Calculated properties

CdTl4P4S [R3m], under an applied pressure of 1.5 GPa by DFT (PBEsol) -> volume 26.1 Å³ per atom
Cs2SN2 [R-3m] by HSE06 hybrid DFT -> volume 30.0 Å³ per atom
PbGe8Si3 [P3m1], under an applied pressure of 1 GPa by DFT-LDA -> volume 22.8 Å³ per atom
magnesium pyrovanadate [C2/m] by r2SCAN meta-GGA -> volume 12.0 Å³ per atom [observed: Mg2V2O7 (P-1): volume 12.13 Å³/atom (diffraction)]
Hg4SiGe3Te4 [P3m1], -2.25% biaxial strain in the (0001) plane by r²SCAN+SOC -> volume 26.9 Å³ per atom
barium silicide [C2/m] by r2SCAN meta-GGA -> volume 26.0 Å³ per atom [observed: BaSi2 (P-3m1): volume 25.20 Å³/atom (diffraction)]
cubic cadmium peroxide [Pa-3], biaxial ε∥ = -1.2%, (110) plane by DFT (PBEsol) -> volume 12.3 Å³ per atom
ZrHfRu2 [Fm-3m] by AM05 -> volume 16.7 Å³ per atom
Sr2Mg2PdPtSi4 [C222], biaxial ε∥ = +2.25%, (100) plane by HSE06 hybrid DFT -> volume 20.1 Å³ per atom
CuInGa4Se8 [P-42m] by DFT (PBEsol) -> volume 23.9 Å³ per atom
InAlP2 [I-42d], biaxial ε∥ = +3%, (001) plane by rVV10 -> volume 24.2 Å³ per atom
Au4Ag [C2/m] by PET-OMat-S (machine-learned potential) -> volume 17.9 Å³ per atom
niobium hemicarbide [P-3m1] by DFT (PBEsol) -> volume 13.8 Å³ per atom
SbSO [I4/mmm] by HSE06 hybrid DFT -> volume 17.3 Å³ per atom
Li2SnF6 [P-31m] by r2SCAN meta-GGA -> volume 10.6 Å³ per atom
RbNaMgO2 [C2/c], biaxial ε∥ = -1.5%, (001) plane by B3LYP -> volume 16.0 Å³ per atom
Cs2NaLuF6 [Fm-3m] by HISS+SOC -> volume 18.3 Å³ per atom
rutile-type zirconium oxide by HSEsol -> volume 12.5 Å³ per atom [observed: ZrO2 (P21/c): volume 11.74 Å³/atom (diffraction)]
Hf2CS [R-3m] by r²SCAN-L -> volume 15.0 Å³ per atom
ilmenite zinc tin trioxide, biaxial ε∥ = -1.5%, (0001) plane by DFT (PBEsol) -> volume 11.2 Å³ per atom
SrRh2P2 [P3221] by HSE06 hybrid DFT -> volume 18.2 Å³ per atom
MgCdZnSe3 [P1] by vdW-DF2 -> volume 28.4 Å³ per atom
LaWF6 [Fm-3m] by OFR2 -> volume 20.6 Å³ per atom
ScHfB4 [Immm] by r2SCAN meta-GGA -> volume 9.9 Å³ per atom